Calculated properties

Within PET-OMAD-S (machine-learned potential), tetragonal NbW$_{3}$ [P4/mmm] is found to have a volume per atom of 16.1 Å^3/atom.
Within vdW-DF-cx, cubic MgLu$_{2}$In [Fm-3m] is found to have a volume per atom of 24.0 Å^3/atom.
Within DFT-PBEsol, a sheet of CdI2 is found to have a lowest zone-center optical phonon frequency (negative if imaginary) of 51.57 1/cm.
rhombohedral barium titanium oxide [R3m] ((0001)-plane biaxial strain: -1.2%) was studied in DFT-PBE, where its total energy per atom referenced to zero strain equals 3.866 meV per atom and its mean biaxial stress (tension positive) equals -3.661 GPa.
As measured, In (I4/mmm) has a volume of 26.14 Å³/atom (diffraction). Within AM05, bcc indium is found to have a volume per atom of 26.3 Å^3/atom.
monoclinic PbSi$_{7}$ [Pm] was studied in DFT-PBEsol, where its formation energy per atom equals 0.18 eV atom⁻¹.
trigonal LaBiAl$_{2}$O$_{6}$ [P-3m1] was studied in SCAN (remark: doubtful: it includes the strain energy of another functional's geometry), where its formation energy per atom equals -2.74 eV atom⁻¹.
Within PET-MAD-S 1.6 (machine-learned potential), monoclinic In$_{2}$Ga$_{2}$S$_{3}$Se [Pm] is found to have a K$_{0}$ of 28 GPa.
Experimentally, LaTaO4 (monoclinic P21/c) has a = 7.63, b = 5.579, c = 7.822 Å (ceramic, 303 K, powder diffraction, on the paper's own axes). Within DFT-PBEsol, monoclinic lanthanum tantalate (ε_[100] = +0.75%, uniaxial) is found to have a unit-cell edge length a of 7.685 Å, a lattice parameter b of 5.521 Å, a unit-cell parameter c of 7.780 Å, a ρ of 7.872 g/cm3, an average nearest-neighbor distance of 2.032 Å and a shortest center-to-vertex distance in the O coordination polyhedron of 1.927 Å.
Measurements on Re (P63/mmc) find a bulk modulus of 372 GPa (298 K, isothermal). Within EAM (force field), hcp rhenium [P6$_{3}$/mmc] is found to have a K$_{0}$ of 382 GPa.
Experiment gives HfN (Fm-3m) a band gap of 0 eV (a metal, no gap). hexagonal HfN (hafnium mononitride) [P6$_{3}$/mmc] (initially NiAs-type) was studied in DFT-PBEsol, where its calculated bandgap energy equals 0.00 eV.
Within DFT-PBE, orthorhombic GeSc$_{2}$Se$_{2}$Te$_{2}$ [Imm2] (-3.6% [001] uniaxial strain, lateral dimensions fixed) is found to have a direction-averaged hole mass m$_{h}$ (harmonic mean) of 0.260 m_0, a total energy per atom referenced to zero strain of 12.99 meV per atom and a uniaxial stress σ (positive in tension) of -4.743 GPa.
cubic MoC (molybdenum monocarbide) [F-43m] (with the lattice vectors of TaC) was studied in DFT-PBEsol, where its DOS near E$_{F}$ (about ±0.2 eV) equals 0.721 states/eV per atom.
Within DFT-PBEsol, tetragonal In$_{2}$Ga$_{2}$Al$_{3}$Sb$_{7}$ [I-4m2] is found to have a ρ of 5.059 g/cm3, an average nearest-neighbor distance of 2.689 Å, a unit-cell edge length a of 4.424 Å, a unit-cell parameter c of 43.68 Å and a ⟨d$_{NN}$⟩ (Sb site, 4-fold coordination) of 2.708 Å.
A 2D sheet of ZrS$_{2}$ (zirconium(IV) sulfide) (+1.5% uniaxial strain along the shortest lattice vector) was studied in PBE0@PBE, where its electron affinity equals 4.45 eV.
Within DFT (LDA), LiCaF3 [Pm-3m] is found to have an average high-frequency dielectric constant of 2.526, a mean long-wavelength refractive index of 1.589 and a birefringence Δn (n$_{e}$ − n$_{o}$) of 0.000.